According to MACE-MPA-0 (machine-learned potential), RuPd5 in P-62m (+3% uniaxial strain along [11-20], other dimensions held) (remark: without LO-TO splitting) has a highest optical phonon frequency at Γ of 167 cm⁻¹.
At the r2SCAN level, B20 nickel monosilicide (+1.2% uniaxial strain along [111]) (remark: without LO-TO splitting) shows a highest optical phonon frequency at Γ of 387 cm⁻¹. Experiment gives NiSi (Pnma) a highest zone-centre phonon of 398 cm⁻¹ (film, Raman scattering at room temperature).
At the PBEsol level, CaZn2P2 in P-3m1 (+4.5% uniaxial strain along [11-20]) (remark: without LO-TO splitting) shows a highest optical phonon frequency at Γ of 298 cm⁻¹.
According to PET-MAD-S 1.6 (machine-learned potential), MgAu2ZnSn in P3m1 (on the lattice of MgAu2ZnAl) (remark: without LO-TO splitting) has a highest optical phonon frequency at Γ of 310 cm⁻¹.
According to PBEsol, TaNbPd2 in P4mm (on the lattice of TaVPd2) (remark: without LO-TO splitting) has a highest optical phonon frequency at Γ of 244 cm⁻¹.
According to PET-MAD-S 1.6 (machine-learned potential), K2HgSnSe4 in I-42m (+1.5% biaxial strain in the (001) plane) (remark: without LO-TO splitting) has a highest optical phonon frequency at Γ of 232 cm⁻¹.
At the PET-OMat-S (machine-learned potential) level, Ag2CuSn in Pmmm (remark: without LO-TO splitting) shows a highest optical phonon frequency at Γ of 151 cm⁻¹.
According to SevenNet-0 (machine-learned potential), W2TaB2 in P4/mbm (remark: without LO-TO splitting) has a highest optical phonon frequency at Γ of 591 cm⁻¹.
At the PBEsol level, InGaAl2P3As in Cm (remark: without LO-TO splitting) shows a highest optical phonon frequency at Γ of 417 cm⁻¹.
According to vdW-DF2, Ca3BiBrCl2 in P4/mmm (remark: without LO-TO splitting) has a highest optical phonon frequency at Γ of 242 cm⁻¹.
At the HSE06+D3(BJ) level, Ge4SF6 in R3 (remark: without LO-TO splitting) shows a highest optical phonon frequency at Γ of 539 cm⁻¹.
According to r2SCAN, Ag2H6N2IBr in Pm (remark: without LO-TO splitting) has a highest optical phonon frequency at Γ of 3510 cm⁻¹.
At the MACE-MPA-0 (machine-learned potential) level, Ga5N3As2 in R3m (at 5 GPa) (remark: doubtful: it relaxed to a cell whose proportions differ from the given one's by over 8%; without LO-TO splitting) shows a highest optical phonon frequency at Γ of 613 cm⁻¹.
According to optPBE-vdW, antiperovskite Ca3SnO in Pm-3m (remark: without LO-TO splitting) has a highest optical phonon frequency at Γ of 293 cm⁻¹.
At the MACE-MPA-0 (machine-learned potential) level, BaPd2Sn2 in C2/m (remark: without LO-TO splitting) shows a highest optical phonon frequency at Γ of 164 cm⁻¹.
At the PBEsol level, NaGaAs in C2/m (+3.38% shear strain between [001] and [010]) (remark: without LO-TO splitting) shows a highest optical phonon frequency at Γ of 260 cm⁻¹.
At the HSE06 level, TaPt2 in Cmcm (+1.5% shear strain between [001] and [100]) (remark: without LO-TO splitting) shows a highest optical phonon frequency at Γ of 185 cm⁻¹.
According to PET-MAD-S 1.6 (machine-learned potential), rock-salt niobium carbide in Fm-3m (+0.75% uniaxial strain along [111]) (remark: without LO-TO splitting) has a highest optical phonon frequency at Γ of 415 cm⁻¹. Experiment gives unstrained NbC (Fm-3m) a zone-centre TO phonon of 17 THz (zone-centre optical mode, TO and LO not distinguished).
According to SevenNet-0 (machine-learned potential), TaIrAu in Imm2 (remark: doubtful: it relaxed to a cell whose proportions differ from the given one's by over 8%; without LO-TO splitting) has a highest optical phonon frequency at Γ of 153 cm⁻¹.
According to PET-OMat-S (machine-learned potential), anti-CdI2-type dititanium oxide (+4.5% shear strain between [11-20] and [1-100]) (remark: without LO-TO splitting) has a highest optical phonon frequency at Γ of 511 cm⁻¹.
According to HSEsol, Cu2SiS3 in Imm2 (remark: without LO-TO splitting) has a highest optical phonon frequency at Γ of 585 cm⁻¹.
At the r2SCAN level, HfZrSi2O8 in I-4 (remark: without LO-TO splitting) shows a highest optical phonon frequency at Γ of 895 cm⁻¹. Measurements on HfZrSi2O8 (alloy, I41/amd) find a highest zone-centre phonon of 1014 cm⁻¹ (Raman spectroscopy).
According to PBEsol, Ti2NiAu in P4mm (-1.2% biaxial strain in the (100) plane) (remark: without LO-TO splitting) has a highest optical phonon frequency at Γ of 306 cm⁻¹.
At the LDA level, Ca2HgF6 in Immm (remark: without LO-TO splitting) shows a highest optical phonon frequency at Γ of 398 cm⁻¹.
According to HSE06, NbW5Mo2 in I4/mmm (remark: without LO-TO splitting) has a highest optical phonon frequency at Γ of 286 cm⁻¹.
According to GFN1-xTB (tight binding), W2Nb2SSe7 in P3m1 (remark: doubtful: it relaxed to a cell whose proportions differ from the given one's by over 8%; without LO-TO splitting) has a highest optical phonon frequency at Γ of 331 cm⁻¹.
At the PET-MAD-S 1.6 (machine-learned potential) level, VIr2Zn in P4/mmm (at 4 GPa) (remark: without LO-TO splitting) shows a highest optical phonon frequency at Γ of 309 cm⁻¹.
According to PET-MAD-S 1.6 (machine-learned potential), K2AgYI6 in R3 (remark: without LO-TO splitting) has a highest optical phonon frequency at Γ of 150 cm⁻¹.
At the Stillinger-Weber (force field) level, Zn4SSe3 in P3m1 (at 4.5 GPa) (remark: without LO-TO splitting) shows a highest optical phonon frequency at Γ of 462 cm⁻¹.
According to PBEsol, CdZnSnO4 in Imma (remark: without LO-TO splitting) has a highest optical phonon frequency at Γ of 585 cm⁻¹.
According to PBEsol, Nb3Co2Cu in P-3m1 (-2% uniaxial strain along [11-20]) (remark: without LO-TO splitting) has a highest optical phonon frequency at Γ of 258 cm⁻¹.
At the rVV10 level, InGa2TeSe2 in P3m1 (+1.2% biaxial strain in the (0001) plane) (remark: without LO-TO splitting) shows a highest optical phonon frequency at Γ of 264 cm⁻¹.